Simulation summary

TlGaPAs [Pmm2], cell parameters taken from TlInPAs by PBE (remark: doubtful) → isotropic shear modulus μ (Hill approximation) 25.86 GPa, E_VRH 59.73 GPa, Poisson's ratio (Hill) 0.155, aggregate compressional wave velocity VP 3.420 km/s, polycrystalline shear wave velocity 2.186 km/s, ΘD (elastic) 232.4 K
Na₂MgMn₃O₈ [R3̄m] by LDA+U → effective mass of electrons 0.99 m_e
TiCo₆Ge₆ [P6/mmm], biaxial ε∥ = -2%, (112̄0) plane by PBEsol → N(E) within ~0.4 eV of EF 0.753 states/eV per atom, E_strained − E_unstrained 14.51 meV atom⁻¹, average in-plane stress (tensile positive) -9.294 GPa
MnFe₂Co₂Ni₇ [Pmmm] by PET-OMat-S (machine-learned potential) (remark: without LO-TO splitting) → maximum zone-center phonon frequency (no LO-TO splitting) 280 cm⁻¹
anatase TiO₂, +3% equibiaxial strain in (001), other strain components zero by GW (G0W0@PBE) → computed smallest valence-to-conduction band gap at the same k-point 3.691 eV; vs measured: unstrained TiO2 (anatase, I41/amd): smallest direct gap = 3.5 eV
Zn₄GeSiO₈ [I4̄], +3.6% [001]/[100] shear strain by PBEsol → E_strained − E_unstrained 2.913 meV atom⁻¹, tangential stress 2.214 GPa
Hf₂SnSiO₈ [I4̄m2] by GW (G0W0@PBE) → computed band gap 5.2 eV
La₂CdVO₆ [P2₁/c] by PBE+U → V/N 14 Å³/atom
Sc₄InN₅ [R3̄m] by PBE → lattice parameter a 3.231 Å, c-axis lattice parameter 39.28 Å, volumetric mass density 5.117 g/cc, mean nearest-neighbour distance 2.268 Å, minimum first-shell coordination distance d_min of In 2.328 Å, longest In–neighbour distance in the first coordination sphere 2.328 Å
YSc2InN4 [I4/mmm], on the lattice of YSc2GaN4 by r2SCAN+SOC → computed band gap 0.7 eV
NaZnP [P4/nmm], uniaxial strain ε = -1.5% along [001] by PBEsol → computed band gap 0.8 eV
rocksalt BaSe [Fm3̄m] by PBE → V/N 37 Å³/atom; vs measured: volume = 35.94 Å³/atom (diffraction)
LaNiO3 [Pm-3m], at 2 GPa by TPSS → N(E) within ~0.2 eV of EF 0.234 states/eV per atom
ZrS₂, sheet, uniaxial strain εxx = +4%, x ∥ shortest lattice vector by PBE → computed smallest valence-to-conduction band gap at the same k-point 1.446 eV
Al₂PAs [R3m], +2.25% equibiaxial strain in (112̄0), other strain components zero by SevenNet-0+D3(BJ) (machine-learned potential) → E_strained − E_unstrained 13.41 meV atom⁻¹, average in-plane stress (tensile positive) 4.275 GPa
Ba₃ZrTi₂O₉ [P4mm], biaxial ε∥ = -2%, (001) plane by PBEsol → out-of-plane strain normal to (001) 2.946 %
Pt4Pd2Si3 [Amm2], +1.12% shear strain between [010] and [100] by r2SCAN → N(E) within ~0.2 eV of EF 0.219 states/eV per atom
B2 CoAl [Pm-3m], -1% uniaxial strain along [111] by PBE (remark: without LO-TO splitting) → maximum zone-center phonon frequency (no LO-TO splitting) 343 cm⁻¹
Ruddlesden-Popper Sr₂SnO₄ [I4/mmm] by SCAN → computed band gap 3.5 eV; vs measured: Sr2SnO4 (Cmce): optical gap = 4.6 eV (roughly, at an unstated temperature, by optical absorption)
KScNb2O6 [I-42m] by PBE → V/N 12 Å³/atom
BaSrSnZrO6 [Pmmm] by SevenNet-0 (machine-learned potential) → E_f -2.8 eV atom⁻¹
inverse perovskite Ca₃SnO, biaxial ε∥ = +0.75%, (001) plane by optB86b-vdW → E_strained − E_unstrained 0.843 meV atom⁻¹, average in-plane stress (tensile positive) 0.941 GPa
Ti₃PdSi₄ [Pmmm], under 16 GPa by r2SCAN → V/N 13 Å³/atom
PI3 [R-3] by HSE06 → computed smallest valence-to-conduction band gap at the same k-point 2.858 eV
In₃AsSb₂ [Imm2], uniaxial strain ε = -0.75% along [100] by HSE06 (remark: doubtful: the step to a band edge, which was taken from another method's bands, may not hold here) → computed band gap 0.0 eV
CdSnO₃ [R3c] by SevenNet-0 (machine-learned potential) → V/N 13 Å³/atom
wurtzite ZnSe [P63mc] by MACE-MPA-0+D3(BJ) (machine-learned potential) → elastic stiffness coefficient c44 22.85 GPa, Poisson's ratio (Hill) 0.327, aggregate compressional wave velocity VP 4.405 km/s, polycrystalline shear wave velocity 2.236 km/s, ΘD (elastic) 262.7 K; vs measured: ZnSe (F-43m): Poisson's ratio = 0.28 (polycrystal, CVD), longitudinal speed of sound = 4.58 km/s, transverse speed of sound = 2.46 km/s; ZnSe (zincblende, F-43m): Debye temperature = 271 K (calorimetric, low-temperature limit)
CaGeSe₃, sheet by LDA → N(E) within ~0.2 eV of EF 0.752 states/eV per atom
Nb₄CN₂ [I4/mmm], biaxial ε∥ = +0.75%, (001) plane by r2SCAN → out-of-plane strain normal to (001) -0.377 %
HfTi₄Cr₂N₇ [R3m] by MACE-MPA-0 (machine-learned potential) (remark: without LO-TO splitting) → maximum zone-center phonon frequency (no LO-TO splitting) 541 cm⁻¹
CoPd₅Bi₂ [Pmma] by PBE → V/N 17 Å³/atom
Ge₃Si₂ [R3̄m], biaxial ε∥ = +2.4%, (0001) plane by GFN1-xTB (tight binding) → E_strained − E_unstrained 12.11 meV atom⁻¹, average in-plane stress (tensile positive) 3.290 GPa